{"formula": "BaWSb2", "sg": "I4/mmm", "xc": "DFT (PBE)", "remark": "doubtful", "average DOS within approximately ±0.2 eV of the Fermi level [states/eV per atom]": 0.429}
{"formula": "Sn₅C₃Ge₂", "sg": "R3m, #160", "case": "external pressure of 2.5 GPa", "xc": "DFT (PBEsol)", "a [Å]": 3.494, "length of lattice vector c [Å]": 55.18, "crystal density [g/cm³]": 6.617, "average nearest-neighbor distance [Å]": 2.345, "mean first-shell distance ⟨R⟩ for the Sn site [Å]": 2.346}
{"formula": "LaNbO₄", "sg": "P4̄m2, #115", "xc": "HSE06+D3(BJ)", "calculated E_gap [eV]": 2.82, "measured": "LaNbO4 (monoclinic fergusonite, C2/c): band gap = 4.35 eV (powder, UV-vis diffuse reflectance)"}
{"formula": "MnFe₃Ni₃Co", "sg": "Pmm2, #25", "case": "external pressure of 6 GPa", "xc": "MEAM (force field)", "average volume per atom [Å³/atom]": 11.1}
{"formula": "4H-Ge", "sg": "P6₃/mmc, #194", "case": "biaxially strained by +2.25% in the (101̄0) plane", "xc": "optB88-vdW", "average volume per atom [Å³/atom]": 25.1, "measured": "unstrained Ge (Fd-3m): volume = 22.64 Å³/atom (298 K, diffraction)"}
{"formula": "AuO₂", "sg": "Cmcm, #63", "xc": "DFT (PBE)", "remark": "doubtful: it includes the strain energy of another functional's geometry", "ΔHf [eV atom⁻¹]": 0.23}
{"formula": "CrOCl", "case": "sheet", "xc": "DFT (PBE)", "effective mass of electrons [m_0]": 0.97}
{"formula": "MgGa₂GeN₄", "sg": "I4̄, #82", "xc": "PBE+D3(BJ)", "remark": "doubtful: it includes the strain energy of another functional's geometry", "ΔHf [eV atom⁻¹]": -0.69}